DFT results

Crystal & Space group & System & measured & Theory & Remark & Result \\
\hline
AlAs6In5 & P1 & neutral Al_As (site 1 of 6), 24-atom cell, μi = μi(pure element) & - & r²SCAN+D3(BJ) & doubtful & defect formation energy 2.43 eV \\
SeSn3Te2 (010) surface & C2/m & t_film = 13.1 Å & - & TPSS & - & ionization energy 4.46 eV \\
cubic rubidium hexaiodoplatinate(IV) & - & (111) face, t_film = 19.3 Å & - & r²SCAN & - & surface energy 0.07 J/m2 \\
Li3InGa & R3m & (11-20) surface, 6.9 Å film & - & GGA-PBE & - & theoretical band gap 0.00 eV \\
BiSbSeTe2 & P2/m & sheet, 1 layer & - & optB88-vdW & - & mean electron mass 0.10 m_e \\
GeSi9C4 & Cm & Ga substituting for Si (site 4 of 9), 1 in 18 & - & r²SCAN & - & substitution energy 0.19 eV \\
demicheleite-(I) (bismuth thioiodide) & Pnma & neutral Vac_Bi, supercell size: 24 atoms & - & r²SCAN & - & mean outward shift of the defect site's first shell of neighbours -0.995 Å; largest shift of a host atom 2.281 Å \\
Cr2N5Ti3 & C2/m & - & - & PET-OMat-S (machine-learned potential) & without LO-TO splitting & top optical phonon 590 cm-1 \\
Ga2Zr3 (100) surface & P4/mbm & t_film = 10.9 Å & - & r²SCAN & - & density of states within about 0.2 eV of the Fermi level 1.172 states/eV per atom \\
monoclinic gallium monotelluride & C2/m & - & - & DFT-LDA & - & mean electron mass 0.17 m_e \\
monoclinic ferroelectric PS3Sn & - & neutral P_S (site 1 of 6), supercell size: 40 atoms & - & rVV10 & - & mean outward shift of the defect site's first shell of neighbours 0.012 Å; largest shift of a host atom 0.212 Å \\
MnNi2In & Fm-3m & neutral Ni vacancy, 32-atom cell, from the pure elements & - & r²SCAN & doubtful: it includes the strain energy of another functional's geometry & defect formation energy 0.33 eV \\
Bi3Se4 & R-3m & Sb_Bi (site 1 of 2), substitution level 1/12 & - & PBE+D3(BJ) & - & lattice constant a 4.314 Å; lattice constant c 36.76 Å; mean distance from the doped site to its 6 nearest neighbours 2.915 Å; change in volume per atom -0.600 % \\
AlCuHfO6Ti & R3 & - & - & WC & - & theoretical band gap 1.09 eV \\
ordered Cd0.4Zn0.6S & R3m & - & - & GGA-PBE & - & lattice constant a 3.973 Å; lattice constant c 49.28 Å; density 4.298 g/cm³; mean distance to the nearest neighbour 2.408 Å; shortest distance between two atoms 2.346 Å \\
ordered Hf0.5Ti0.5Se2 & P-3m1 & neutral Vac_Ti, supercell size: 24 atoms & - & r²SCAN+D3(BJ) & - & mean outward shift of the defect site's first shell of neighbours 0.023 Å; largest shift of a host atom 0.100 Å \\
Cd2Te3Zn (11-20) surface & P3m1 & t_film = 4.6 Å & - & HSE06@PBE & - & theoretical band gap 2.73 eV \\
Zn2Sn3O8 & P63mc & neutral Zn vacancy (4-fold site), 26-atom cell & - & RPBE & - & net spin moment of the cell 2 μB; largest spin moment on one atom 0.447 μB \\
Se4TaTi & P-6m2 & - & - & PBE+D3(BJ) & - & density of states within about 0.4 eV of the Fermi level 0.607 states/eV per atom \\
silver aluminum ditelluride & Pm & Pt_Ag (site 2 of 4), substitution level 1/8 & - & GGA-PBEsol & - & lattice constant a 7.414 Å; lattice constant b 7.776 Å; lattice constant c 7.421 Å; mean distance from the doped site to its 5 nearest neighbours 2.604 Å; change in volume per atom -0.827 % \\
Bi3N8V3 & Pm & Ge_Bi (site 1 of 3), substitution level 1/6 & - & DFT-LDA & - & lattice constant a 7.038 Å; lattice constant b 3.328 Å; lattice constant c 8.269 Å; mean distance from the doped site to its 3 nearest neighbours 1.867 Å; change in volume per atom -5.573 % \\
ordered Hg0.25Mg0.75S0.5Se0.5 & P3m1 & - & - & MACE-MPA-0 (machine-learned potential) & - & energy of formation -1.03 eV/atom \\
Al2AsBi (11-20) surface & R3m & t_film = 8.6 Å & - & HSE & - & ionization energy 4.99 eV \\
AuGaHf & P-6m2 & - & - & vdW-DF2 & - & density of states within about 0.4 eV of the Fermi level 0.489 states/eV per atom \\
Sn2Si3C4Ge & Cm & B substituting for C (site 4 of 4), 1 in 12 & - & DFT-LDA & - & density of states within about 0.4 eV of the Fermi level 0.082 states/eV per atom \\
zinc-blende tin monocarbide (110) surface & F-43m & H-passivated thin film, t = 9.0 Å & - & r²SCAN & doubtful: it includes the strain energy of another functional's geometry & surface energy relative to the bulk and H2 molecules -0.167 J/m² \\
Pt2InAs & Pmn21 & (100) surface, 3.7 Å film & - & GGA-PBE & - & work function 4.28 eV \\
ilmenite potassium metaantimonate & - & - & volume 15.11 Å³/atom (diffraction) & MACE-MPA-0 (machine-learned potential) & - & volume 16.0 Å³/atom \\
Al4CuRu (11-20) surface & R-3m & t_film = 6.1 Å & - & r²SCAN & - & work function 4.39 eV \\
O2PbSn & P4mm & - & - & r²SCAN & doubtful: it includes the strain energy of another functional's geometry & energy of formation -1.35 eV/atom \\
Pb2SSe & R-3m & (10-10) surface, 6.1 Å film & - & GGA-PBE & doubtful: it includes the strain energy of another functional's geometry & surface energy 0.40 J/m2 \\
ordered Zr0.2Ti0.8N & R-3m & neutral Vac_Zr, 40-atom cell, μi = μi(pure element) & - & GGA-PBEsol & - & defect formation energy 2.92 eV \\